* orthorhombic In₂O₃ in Pnma: SevenNet-l3i5+D3(BJ) (machine-learned potential) E − E(Ia3̄) 197.8 meV per atom
* cubic CaAu₂Cd in Fm3̄m: DFT-PBEsol volume per atom 20.3 Å^3/atom
* monoclinic ordered W₀.₇₅Mo₀.₂₅S₁.₂₅Se₀.₇₅ in Pm, at 6 GPa: GFN1-xTB (tight binding) volume per atom 16.4 Å^3/atom
* cubic GdPd₃ in Pm3̄m, +1.6% biaxial strain in the (110) plane: DFT-PBE (remark: doubtful) density of states N(E) averaged over approximately E_F ± 0.2 eV 0.409 states/eV per atom, spin polarisation near the Fermi level -0.27 %
* Au3Al in Pm-3m: DFT-PBEsol second-order elastic constant C44 33.97 GPa, Hill-averaged Poisson ratio 0.423, longitudinal acoustic velocity (polycrystalline average) 3.545 km s⁻¹, shear sound speed (polycrystalline) 1.291 km s⁻¹, Debye temperature Θ_D from the average sound velocity 171.6 K
* trigonal ordered Mg₀.₅Zn₀.₅O in P3̄m1: PBEsol+D3 heat of formation -2.25 eV atom⁻¹
* monoclinic In₃Ga₂AlN₆ in Cm: HSE06@PBE calculated bandgap 1.54 eV
* monoclinic ordered Hf₀.₇₅Zr₀.₂₅N in P2/m: DFT-PBEsol volume per atom 11.4 Å^3/atom
* Rb3PdCoO4 in Cmcm: PBE+U heat of formation -1.41 eV atom⁻¹
* trigonal ordered Al₀.₅Sc₀.₅N in P3m1: r2SCAN+rVV10 directional harmonic mean hole mass ⟨1/m_h*⟩⁻¹ 0.469 m_e
* orthorhombic CsYNiF₆ in Imma: PBE+U volume per atom 18.8 Å^3/atom
* Mo3ReS6Se2 in P3m1: PBE+D3(BJ) heat of formation -0.78 eV atom⁻¹
* trigonal ordered In₁.₅Al₁.₅N₂As in P3m1, -1.5% biaxial strain in the (0001) plane: DFT-r2SCAN density of states N(E) averaged over approximately E_F ± 0.4 eV 0.060 states/eV per atom, strain energy per atom 5.577 meV per atom, mean in-plane normal stress in the tension-positive convention -3.360 GPa
* rhombohedral BiSbSe₂Te in R3m: DFT (LDA) calculated minimum vertical band gap 0.206 eV [experiment: BiSbSe2Te (tetradymite solid solution, R-3m): band gap = 0.3 eV (77 K, scanning tunneling spectroscopy)]
* tetragonal La₂S₂Te in I4/mmm, at 2 GPa: DFT-PBE calculated minimum vertical band gap 1.063 eV
* rhombohedral ordered Ga₀.₅Al₀.₅N in R3̄m: GW (G0W0 from PBE) calculated minimum vertical band gap 4.191 eV